Computed values

Q: What does DFT-PBEsol give for InGa2AlSb4 (Pmm2)?
A: The formation energy is -0.09 eV per atom.

Task: estimate the DFT-PBE result for Sc2YN3 (Immm).
Answer: volume 12.6 Å³ per atom

Task: estimate the DFT-PBEsol result for BaMnSb2 (I4/mmm) (+3% biaxial strain in the (001) plane).
Answer: net magnetic moment 0.00 μB per atom

Task: estimate the DFT-r2SCAN result for cubic copper chromite.
Answer: net magnetic moment 0.71 μB per atom
As measured, CuCr2O4 (spinel) has a saturation moment per atom of 0.103 μB.

Task: estimate the DFT (LDA) result for wurtzite aluminum antimonide (P6_3mc).
Answer: volume 28.4 Å³ per atom
Measurements on AlSb (F-43m) find a volume of 28.86 Å³/atom (diffraction).

Task: estimate the DFT-r2SCAN result for BaCdAsF (P4/nmm) (+2% uniaxial strain along [001]).
Answer: volume 23.9 Å³ per atom

Q: What does PET-OMAD-S (machine-learned potential) give for Cu2ZrSb2 (P-3m1)?
A: The shear modulus (Hill average) is 30.29 GPa, the Young's modulus (Hill average) is 79.11 GPa, the elastic constant C11 is 161.6 GPa, the elastic constant C12 is 80.58 GPa, the elastic constant C13 is 39.24 GPa and the elastic constant C33 is 62.86 GPa.

Task: estimate the DFT (LDA) result for InVTe4 (P-6m2) (no spin).
Answer: energy relative to the ferromagnetic start -0.01 meV per V atom

Q: What does BLYP+D3 give for Pb2BrI3 (P3m1)?
A: The lowest optical phonon at the zone centre (negative if imaginary) is 22.20 cm⁻¹.

Task: estimate the DFT-PBEsol result for α-bismuth ferrite (+3% uniaxial strain along [0001]) (remark: not the ground state).
Answer: net magnetic moment 0.66 μB per atom
Experiment gives BiFeO3 (perovskite) a saturation moment per atom of 0.01 μB (in a saturating field, 5 K, weak ferromagnetism of canted antiferromagnet, epitaxial film, SQUID magnetometry).

Q: What does HSE06@PBE give for clinopyroxene magnesium metagermanate (C2/c) (at 1.5 GPa)?
A: The computed smallest direct gap is 4.349 eV.
Measurements on MgGeO3 (Pbca) at ambient pressure find an optical gap of 5.68 eV (polycrystal, 295 K, diffuse reflectance).

Q: What does DFT-PBE give for Au2Ni3In2 (Cm)?
A: The density of states within about 0.2 eV of the Fermi level is 0.600 states/eV per atom.

Q: What does DFT-PBE give for STO (SrTiO3) (Amm2) (at 4.5 GPa)?
A: The computed band gap is 1.94 eV.
When SrTiO3 (perovskite) at ambient pressure is measured, the band gap is 3.2 eV (approximate value).

Q: What does DFT-PBEsol give for wurtzite silicon carbide (started as wurtzite)?
A: The energy relative to the R3m structure is -625.5 meV/atom.

Q: What does DFT-PBE give for Fe2CoPd (P-6m2)?
A: The formation energy is 0.10 eV per atom.

Q: What does DFT-PBE give for ZrGa8 (I4/mmm)?
A: The computed band gap is 0.00 eV.